Computed values

ordered WS0.5Se1.5 (P3m1) (uniaxial strain ∥ [1-100]: -1%) was studied in GFN1-xTB (tight binding), where its computed lowest direct band-gap energy E_dir equals 1.732 eV. cubic GaAs (biaxial ε∥ = -1.5%, (110) plane) was studied in PBE, where its V/N equals 23 Å³/atom. Experimentally, unstrained GaAs (F-43m) has a volume of 22.59 Å³/atom (diffraction). Within LDA (VWN), CdMgO2 (P4/nmm) is found to have a computed band gap of 0.0 eV. Within PBE, a two-dimensional (2D) nanosheet of HfSnS2Se2 (-3% in-plane uniaxial strain perpendicular to the shortest lattice vector) is found to have a lattice constant a of 3.762 angstrom, a lattice parameter b of 6.409 angstrom, a mean nearest-neighbour (NN) spacing of 2.590 angstrom, a geometric thickness (center to center of the outermost atoms) of 3.139 angstrom, a shortest bond length from S to its first coordination sphere of 2.507 angstrom and a largest S–ligand distance in the first coordination shell of 2.707 angstrom. cristobalite-type GeO2 (P41212) was studied in PBE (remark: doubtful), where its mean nearest-neighbour (NN) spacing equals 1.766 angstrom, its unit-cell edge length c equals 7.305 angstrom and its mean distance between the germanium site and the 4 closest atoms equals 1.769 angstrom. In experiments on it, a = 4.99, c = 7.06 Å (α-cristobalite type). Within MACE-MPA-0 (machine-learned potential), InN (F-43m) (under 4.5 GPa) is found to have a V/N of 16 Å³/atom. Experimentally, InN (P63mc) at ambient pressure has a volume of 15.39 Å³/atom (diffraction). Within GLLB-SC, Pb3HfZrTiO9 (P3m1) (-1% biaxial strain in the (0001) plane) is found to have a directionally averaged hole effective mass (harmonic mean) of 0.785 m0. Pd6Li6Zn2SnGe (Fmm2) was studied in PBE, where its electronic density of states near the Fermi level (within about 0.4 eV) equals 0.405 states/eV per atom.